First-principles data

crystal	space group	functional	V/N [Å3/atom]	experiment
GdCuGe24Si32BP5	P1	r²SCAN	20.8	-
GeSeS	P21/c	r²SCAN+rVV10	28.1	-
Ba2In2O5	Pnma	r²SCAN+U	17.0	Ba2In2O5 (Ima2): volume = 16.97 Å³/atom (diffraction)
ordered LiInTe0.5Se1.5	Pm	r²SCAN+rVV10	22.8	-
Ra7Ba25O32	Pm-3m	LDA	20.5	-
CsSc8Ge4N3	P4/mmm	r²SCAN	20.6	-
ordered Ga0.25Al0.75Sb	Pmn21	r²SCAN+rVV10	29.0	-
CaIn2Se4	R-3m	HSE06+D3	28.0	-
Na6WN4	P42/nmc	r²SCAN	14.4	-
Zn5O4F2	Pmn21	r²SCAN	11.6	-
Bi2Se2S	Pnma	vdW-DF-cx	26.6	-
Th2CF	R-3m	r²SCAN+rVV10	18.0	-
Ba4TiN4	P-1	r²SCANh	21.2	-
Li2Mg30Zn8O39	Pmm2	r²SCAN	9.5	-
Ti4SnSb3	P63/mmc	r²SCAN	22.1	-
Mn2InN	P63/mmc	GGA-PBEsol	11.9	-